First-principles data

Within PBE, PtSBr2 in P-4m2 is found to have a volume of 36.1 Å³ per atom.

Within r²SCAN, monoclinic Fe3CrO6 in Cm, #8 is found to have a volume of 10.8 Å³ per atom.

Within PBE, rhombohedral MgS2O6 in R-3, #148 is found to have a volume of 14.0 Å³ per atom.

orthorhombic ThFeNi2Pt2 in Cmmm, #65 was studied in PBE, where its volume equals 16.2 Å³ per atom.

tetragonal CoPt2 in I4/mcm, #140 was studied in PBE, where its volume equals 14.6 Å³ per atom.

Within r2SCAN+U, RbNbO3 in P4mm is found to have a volume of 16.2 Å³ per atom. Measurements on RbNbO3 (P-1) find a volume of 17.27 Å³/atom (diffraction).

Cs3NiO2(O2) in P-1 was studied in r2SCAN+U, where its volume equals 22.5 Å³ per atom.

Within r2SCANh, triclinic Li4WO5 in P-1, #2 is found to have a volume of 8.8 Å³ per atom.